In1 O6 Sr2 Ta1 (Fm-3m); r²SCAN; computed VBM–CBM gap 4.90 eV; vs lab value: In1 O6 Sr2 Ta1 (P21/c): band gap = 3.84 eV (powder, diffuse reflectance)
Au2 Mn1 (I4/mmm); HSE; computed VBM–CBM gap 0.00 eV
Ga3Al2As5 (Imm2); GLLB-SC; computed VBM–CBM gap 1.82 eV; vs lab value: Al0.40Ga0.60As (alloy, F-43m): band gap = 1.92 eV (film, 296 K, band-edge photoluminescence peak energy, composition by AES)
CsLaS2 (R-3m); r²SCAN50; computed VBM–CBM gap 5.72 eV